DFT results

At the PET-MAD-S 1.6 (machine-learned potential) level, Ti3PdSi4 (Pm) (+2% biaxial strain in the (001) plane) shows an E(ε) − E(0) of 7.258 meV/atom and an average in-plane stress (tensile positive) of 3.781 GPa.
According to PBE+D3(BJ), Bi2Sb2S3Te3 (Cm, #8) (+1% biaxial strain in the (010) plane) has a volume per atom of 29.0 Å3/atom.
Measurements on ScAlO3 (perovskite, Pnma) find a density of 4.28 g/cm³. According to DFT (PBE), ScAlO3 (C2/m) has a density of 3.452 g/cm3, a mean nearest-neighbour (NN) spacing of 1.841 Å, a unit cell dimension a of 12.75 Å, a cell length b of 3.139 Å, a unit-cell parameter c of 5.892 Å and an angle β between the conventional lattice vectors a and c of 101.8 °.
In the lab, InF3 (R-3c) shows a band gap of 8.2 eV. At the optB88-vdW level, indium trifluoride (R-3c, #167) (remark: doubtful: it relaxed to a cell whose proportions differ from the given one's by over 8%) shows a theoretical band-gap energy of 3.76 eV.
According to DFT (PBE), Mn3Co3N8 (manganese cobalt nitride) (R-3m, #166) has a magnetic moment per atom of 0.32 μB/atom.
According to DFT (r2SCAN), Sr3HfTi2O9 (P4/mmm) (+2.4% uniaxial strain along [001]) has an average transverse strain of -0.486 %.
According to GLLB-SC, Mo4Se3Te5 (Pm, #6) (-3% biaxial strain in the (001) plane, other dimensions held) has a harmonic mean of the directional hole effective masses of 0.683 m0.
At the DFT (LDA) level, TiVO4 (titanium vanadium oxide) (I-4m2, #119) shows a density of electronic states g(E) within roughly 0.2 eV on either side of the Fermi level of 0.507 states/eV per atom, a spin polarization near the Fermi level of 81.83 % and a maximum local spin moment of 0.601 μ_B.
At the SevenNet-l3i5 (machine-learned potential) level, RuCo2NiSi8 (P2/m) (-1.2% biaxial strain in the (100) plane) shows a volume per atom of 13.4 Å3/atom.
According to rSCAN, Sn2ZrTiO6 (tin zirconium titanium oxide) (P4mm, #99) has a harmonic mean of the directional hole effective masses of 0.515 m0.
When unstrained SiC (3C (zinc blende), F-43m) is measured, the highest zone-centre phonon is 797.5 cm⁻¹ (292 K, FTIR reflectance). At the DFT (PBEsol) level, 3C-SiC (F-43m) (+1.5% biaxial strain in the (001) plane, other dimensions held) (remark: without LO-TO splitting) shows a maximum zone-center phonon frequency (no LO-TO splitting) of 761 cm-1.
Measurements on unstrained Na0.5Bi0.5TiO3 (alloy, R3c) find an optical gap of 3.03 eV (ceramic, direct-gap Tauc extrapolation, UV-visible Tauc plot). According to DFT (PBE), NaBiTi2O6 (C2/m) (+2% biaxial strain in the (100) plane, other dimensions held) has a theoretical minimum direct band gap of 2.867 eV.